Computed values

galena (PbS) (space group Fm-3m) was studied in r²SCAN+rVV10, where its atomic volume equals 26.2 Å³/atom. Experimentally, it has a volume of 26.15 Å³/atom (diffraction).
Within r²SCAN+rVV10, MnAs2O6 (space group P-31m) is found to have a calculated density of 5.38 g/cm^3 and a cohesive energy of 4.56 eV atom⁻¹.